First-principles data

When the (010) surface of Sb4Se3Te3 [C2/m] (4.1 Å film) is calculated with PBEsol+D3, the ionization potential (IP) is 4.79 eV. When a neutral Cu interstitial in CuInSe2 [P-4m2] (32-atom cell, from the pure elements) is calculated with MACE-MPA-0 (machine-learned potential), the E_f is 1.14 eV. When Ga replacing Zn (site 1 of 3) in Cd1 Mg2 O6 Zn3 [P3m1, No. 156] (16.7% Ga) is calculated with DFT (PBEsol), the a is 3.028 Å, the c-axis length is 15.95 Å, the mean distance between the dopant and its 6 nearest neighbours is 2.060 Å and the relative change in volume per atom is 4.566 %. We ran DFT (PBEsol) on tetragonal ZrO2(100) surface (10.9 Å film) (remark: doubtful: the cells may differ in a second way, such as a distortion that only some of them made, so their differences needn't come from the stated change) and found that its CBM depth below vacuum is 2.44 eV. Experimentally, ZrO2 (phase not stated) has an electron affinity of 2.4 eV. When Ga2 La3 Mg3 Tl1 [P-6, No. 174] is calculated with DFT (PBEsol) (remark: doubtful: it includes the strain energy of another functional's geometry), the formation energy referenced to the P-62m phases of MgLaTl and MgLaGa is 10.22 meV atom⁻¹. We ran DFT (PBEsol) on a (10-10)-oriented slab of Ag (about 10 Å thick, with Au for the outermost Ag) and found that its calculated band gap Eg is 0.00 eV. When Sn replacing In in In1 Li1 O1 Te1 [Pmm2, No. 25] (1 in 8) is calculated with DFT (LDA), the near-Fermi-level density of states (DOS, window half-width ≈ 0.4 eV) is 0.184 states/eV per atom. When a neutral missing Se atom in Pb3 S2 Se1 [Immm, No. 71] (30-atom cell, from the pure elements) is calculated with PW91 (remark: doubtful: it includes the strain energy of another functional's geometry), the E_f is 1.71 eV. We ran DFT (PBE) on Nb substituting for Mo in Li2HfMoO6 [R3] (1 in 4) and found that its net spin magnetic moment per cell is 0.999 μ_B and its largest single-site spin moment (m_max) is 0.138 μ_B. When Cu1 O4 Rh2 [Fd-3m, No. 227] is calculated with r²SCAN+rVV10, the calculated band gap Eg is 0.00 eV. We ran DFT (r2SCAN) on Al1 In2 Sb3(100) surface [I-4m2, No. 119] (9.2 Å film) and found that its average nearest-neighbor distance is 2.751 Å, its separation of the film's two opposite outermost atomic planes is 7.478 Å and its minimum nearest-neighbour distance is 2.653 Å. When the (010) surface of PbZnS2 [Cm] (3.7 Å film) is calculated with DFT (LDA), the calculated smallest direct gap is 2.437 eV. When Ag1 Cu1 Si1 Sr1(11-20) surface [R3m, No. 160] (8.4 Å film) is calculated with DFT (PBEsol), the near-Fermi-level density of states (DOS, window half-width ≈ 0.2 eV) is 0.315 states/eV per atom. We ran DFT (PBEsol) on ZrSiO4 [I41/amd] and found that its a is 6.618 Å, its c-axis length is 5.986 Å, its mass density is 4.644 g/cc, its average nearest-neighbor distance is 1.715 Å and its mean separation ⟨d⟩ between silicon and its 4 closest neighbors is 1.633 Å. In experiments on it, a = 6.61, c = 6 Å (zircon) and the density is 4.7 g/cm³ (α). We ran DFT (PBE) on the (110) surface of Co2PtAl [Pmmm] (8.5 Å film) (remark: doubtful: it includes the strain energy of another functional's geometry) and found that its surface energy γ is 1.63 J/m2. When P2 Si1 Zn1(11-20) surface [P3m1, No. 156] (3.8 Å film) is calculated with DFT (PBE), the ionization potential (IP) is 5.75 eV. We ran DFT (PBEsol) on ordered GaP0.25As0.75(11-20) surface [R3m, No. 160] (6.0 Å film) and found that its calculated smallest direct gap is 0.633 eV. When GaP0.25As0.75 (alloy, F-43m) is measured, the band gap is 1.72 eV (film, photoluminescence). When ordered Mg0.5Zn0.5O [Ama2, No. 40] is calculated with rigid-ion Morse (force field), the cell volume per atom is 12.4 Å³ per atom. When MnP-type PdSi(010) surface [Pnma, No. 62] (3.5 Å film) is calculated with PET-OMAD-S (machine-learned potential), the surface energy γ is 1.46 J/m2. We ran DFT (PBEsol) on Zn replacing In (next to 1 In and 3 Se) in Ga2 In2 S3 Se1 [P3m1, No. 156] (under +1.5% of biaxial strain in the (0001) plane, 1 in 8) (remark: doubtful) and found that its net spin magnetic moment per cell is 0.002 μ_B and its largest single-site spin moment (m_max) is 0.000 μ_B. When P replacing Se (next to 3 Pt) in Pt1 Se4 Ta1 [P-3m1, No. 164] (1 in 16) is calculated with PET-OMat-S (machine-learned potential) (remark: doubtful: it includes the strain energy of another functional's geometry), the energy of substitution is 0.68 eV. We ran r²SCAN+D3(BJ) on Ba2 N1(10-11) surface [R-3m, No. 166] (13.4 Å film) and found that its calculated band gap Eg is 0.00 eV. In experiments on bulk Ba2 N1 (R-3m), the band gap is 0 eV (metallic, no gap). When ordered W0.5Mo0.5(010) surface [Cmmm, No. 65] (8.9 Å film) is calculated with AM05, the vacuum work function is 4.72 eV. We ran PBE+D3(BJ) on a 2D sheet of ordered Hf0.5Zr0.5S2 [P2/m, No. 10] (2 layers) and found that its cleaving energy is 0.42 J/m2.